According to r2SCAN, AlB2-type YB2 (P6/mmm) has a volume per atom of 12 Å³/atom. In experiments on it, the volume is 12.12 Å³/atom (diffraction).